Computed values

Formula  Symmetry  Case  Method  Remark  Result  experiment
GaAl4AsSb4  #160  -  PET-OMAD-S (machine-learned potential)  -  volume 28 Å³/atom  -
NiZn7  #225  (111) biaxial strain, ε = -3.6%  PBEsol+DMFT  -  largest lasting moment of a d shell in the paramagnet 0.040 μB; largest instantaneous moment of a d shell 0.871 μB; mass enhancement of the quasiparticles 1.070  -
Hf2VNi3  #166  -  PET-OMat-S (machine-learned potential)  -  bulk modulus 156 GPa  -
Ca8Co  #225  -1.5% [110] uniaxial strain  HSE06 hybrid DFT  -  volume 39 Å³/atom  -
2H-BaNiO3  -  (11-20) biaxial strain, ε = -1%  PET-OMAD-S+D3(BJ) (machine-learned potential)  -  energy relative to the unstrained cell 1.667 meV/atom; mean in-plane stress, positive in tension -2.192 GPa  -
Mo3Ru3AgAl  #25  shear strain of +1.5% between the [010] and [001] directions  HSE06 hybrid DFT  -  theoretical band gap 0.0 eV  -
Ti4InPbN2  #187  (0001) in-plane biaxial strain of -3.6%, no out-of-plane cell relaxation  r2SCAN-L  -  density of states within about 0.2 eV of the Fermi level 0.632 states/eV per atom; energy relative to the unstrained cell 34.44 meV/atom; mean in-plane stress, positive in tension -10.14 GPa  -
BaTaRhO6  #149  -  DFT-LDA  -  net magnetic moment 0.2 μB/atom  -
La6GdSe8  #225  (001) biaxial strain, ε = -2.4%  HSE06 hybrid DFT  -  volume 28 Å³/atom  -
BaS  #221  pressurized to 3 GPa  DFT (PBEsol)  -  volume 26 Å³/atom  BaS (Fm-3m) at ambient pressure: volume = 32.58 Å³/atom (diffraction)
CsLuCdSe3  #63  -  r2SCAN meta-GGA  -  volume 31 Å³/atom  -
SrCaY4O8  #216  (001) biaxial strain, ε = -2.4%  DFT (PBEsol)  -  mean electron effective mass 0.57 m_e  -
Sn4SSe3  C2/m  -  MACE-MPA-0 (machine-learned potential)  -  volume 27 Å³/atom  -
Ga4SnSb2Te  #42  Fmm2 atomic arrangement  B1WC  doubtful: it includes the strain energy of another functional's geometry  energy relative to the I-42m order 15.73 meV/atom  -
CuPt  Pmma  -  EAM (force field)  -  volume 13 Å³/atom  -
Hf2FeIr  #123  -  MN15-L  -  density of states within about 0.2 eV of the Fermi level 0.613 states/eV per atom; mean Fermi velocity 4.523 10⁵ m/s; spin polarisation near the Fermi level -16.91 %; largest spin moment on one atom 2.468 μB  -
Mn6Te5S  #155  -  r2SCAN meta-GGA  not the ground state; doubtful: it relaxed to a cell whose proportions differ from the given one's by over 8%  net magnetic moment 2.5 μB/atom  -
TiVCr2N4  #47  -  TASK  -  net magnetic moment 0.9 μB/atom  -
Ca2MgSe3  #71  -  HSE06 hybrid DFT  -  volume 24 Å³/atom  -
CaNiN  #123  +0.8% [001] uniaxial strain  DFT (PBEsol)  -  volume 15 Å³/atom  unstrained CaNiN (P42/mmc): volume = 14.98 Å³/atom (diffraction)
HfNi2Sb  #225  -  vdW-DF-C09  doubtful: it includes the strain energy of another functional's geometry  formation energy -0.4 eV/atom  -
Pb2Ge3C  #156  -  MACE-MPA-0 (machine-learned potential)  -  elastic constant C44 5.99 GPa; Poisson's ratio (Hill average) 0.362; longitudinal speed of sound in a polycrystal 2.807 km/s; transverse speed of sound in a polycrystal 1.304 km/s; elastic Debye temperature 150.0 K  -
Y2Co2In  #127  -  PET-OMat-S (machine-learned potential)  -  lowest optical phonon at the zone centre (negative if imaginary) 87.53 cm⁻¹  -
IrCo2PtSi4  Pmmm  on the lattice of IrCo2NiSi4  r2SCAN meta-GGA  -  mean distance to the nearest neighbour 2.451 Å; mean distance from the Pt site to its 14 nearest neighbours 2.632 Å  -
ScHSSe  Cmc21  -  AK13  -  mean electron effective mass 1.73 m_e  -
Rb2LiI3Br6  #12  -  r2SCAN meta-GGA  -  volume 40 Å³/atom  -
Al2Te3  I41md  +2.4% uniaxial strain along [110]  GLLB-SC  -  theoretical band gap 3.0 eV  unstrained Al2Te3 (hexagonal, P63mc): band gap = 2.3 eV
CdZn7O8  #156  (11-20) biaxial strain, ε = -2%  mBJ  -  theoretical band gap 1.6 eV  -
Fe3Co  #71  -  MACE-MPA-0 (machine-learned potential)  -  volume 12 Å³/atom  -
Rb3NbTe4  #217  -  DFT (PBEsol)  -  formation energy -0.7 eV/atom  -
In4NAs3  #156  -  DFT (PBEsol)  -  density of states within about 0.2 eV of the Fermi level 0.100 states/eV per atom; shear modulus (Hill average) 23.55 GPa; Young's modulus (Hill average) 62.83 GPa; elastic constant C11 90.85 GPa; elastic constant C12 49.13 GPa; elastic constant C13 41.64 GPa  -
Cd3SnHgSe5  #160  -  DFT (PBEsol)  -  density of states within about 0.2 eV of the Fermi level 0.174 states/eV per atom  -